{"compound": "chromium niobate", "space_group": "I4_1md, no. 109", "method": "PBE", "formation energy from the elements [eV/atom]": -2.36}
{"compound": "InTaCl6", "space_group": "C2/c", "method": "r²SCAN+rVV10", "magnetic moment [μB per atom]": 0.00}
{"compound": "Ce2CoCu3Si4", "space_group": "P42/nnm", "method": "r2SCAN", "maximum atomic magnetic moment μ_max [μB]": 1.43, "saturation magnetic polarisation Js [T]": 0.00, "magnitude of the spin polarization at the Fermi level [%]": 60}
{"compound": "Th6IrAl2", "space_group": "I4/m", "method": "PBE", "formation energy from the elements [eV/atom]": -0.36}
{"compound": "NiGeSi2", "space_group": "R-3m, no. 166", "method": "PBE", "formation energy from the elements [eV/atom]": -0.19}
{"compound": "potassium hexachloromanganate(IV)", "space_group": "Fm-3m, no. 225", "method": "r²SCAN+U", "magnetic moment [μB per atom]": 0.00}
{"compound": "VPtAl", "space_group": "F-43m, no. 216", "method": "r²SCAN+rVV10", "volume per atom [Å³/atom]": 16.6}
{"compound": "RbK5O3", "space_group": "R-3m, no. 166", "method": "HSE06", "calculated lowest direct bandgap [eV]": 2.18}
{"compound": "Li7Sn", "space_group": "R-3m, no. 166", "method": "PBE", "formation energy from the elements [eV/atom]": -0.21}
{"compound": "Tl2MnO3", "space_group": "Imma, no. 74", "method": "r²SCAN+U", "theoretical density [g/cm³]": 7.90, "energy above the convex hull of competing phases [meV/atom]": 64}
{"compound": "β-Ag2Te", "space_group": "P21/c", "observed": "volume = 22.58 Å³/atom (295 K, diffraction)", "method": "r²SCAN+rVV10", "volume per atom [Å³/atom]": 23.6}
{"compound": "MgAlCrO4 spinel", "space_group": "Imma, no. 74", "system": "double counting: following, kelvin: 1200", "method": "PBEsol+DMFT at 1200 K", "minimum of the magnetic-ion character at the VBM and at the CBM (DMFT, 0 if gapless or if the gap is set by a wide band) [%]": 82}
{"compound": "Zr2Nb5C2", "space_group": "P4/nmm, no. 129", "method": "r2SCAN", "magnetic moment [μB per atom]": 0.00}
{"compound": "CsHIF7", "space_group": "Amm2, no. 38", "method": "PBE", "theoretical density [g/cm³]": 3.36, "energy above the convex hull of competing phases [meV/atom]": 43, "atomization energy per atom [eV/atom]": 3.11}
{"compound": "NaLa3SnS7", "space_group": "P6_3, no. 173", "method": "r²SCANh", "calculated lowest direct bandgap [eV]": 3.34, "calculated band gap including spin-orbit coupling [eV]": 3.12, "theoretical density [g/cm³]": 4.54, "energy above the convex hull of competing phases [meV/atom]": 6}
{"compound": "CoWOF6", "space_group": "Imm2, no. 44", "method": "PBE", "maximum atomic magnetic moment μ_max [μB]": 2.49, "saturation magnetic polarisation Js [T]": 0.00, "energy of the lowest non-ferromagnetic order relative to the ferromagnetic state [meV per magnetic atom]": -29}
{"compound": "RhTeCl", "space_group": "P-3m1, no. 164", "method": "r²SCAN+rVV10", "energy cost of exfoliation per unit area (ΔE_exf) [meV/Å²]": 17.7}
{"compound": "Cs5AuP2", "space_group": "P6_3/mmc, no. 194", "method": "r²SCAN+rVV10", "formation energy from the elements [eV/atom]": -0.49}
{"compound": "Cs5TaS4Cl2", "space_group": "Pmmn, no. 59", "method": "HSE06", "volume per atom [Å³/atom]": 41.3}
{"compound": "manganese arsenide", "space_group": "I4/mmm, no. 139", "observed": "MnAs (phase not stated): saturation moment per atom = 1.7 μB (low-temperature saturation value)", "method": "r2SCAN", "magnetic moment [μB per atom]": 0.00}
{"compound": "TlHg3O2F3", "space_group": "C2, no. 5", "method": "r²SCAN+rVV10", "volume per atom [Å³/atom]": 16.4}
{"compound": "NaTiSe2", "space_group": "R-3m", "method": "r²SCAN+rVV10", "calculated bandgap [eV]": 0.00}
{"compound": "half-Heusler VRuSb", "space_group": "F-43m", "method": "r²SCAN+rVV10", "volume per atom [Å³/atom]": 17.9}
{"compound": "AcSI", "space_group": "P2_1/c, no. 14", "method": "r2SCAN", "calculated bandgap [eV]": 3.38}